Calculated properties

Fe1 Hf1 Si1 (space group Pnma)
functional: GGA-PBEsol
remark: doubtful
cell parameter along the c axis: 6.815 Å
experiment: c = 7.155 Å (Guinier powder X-ray diffraction, on the paper's own axes)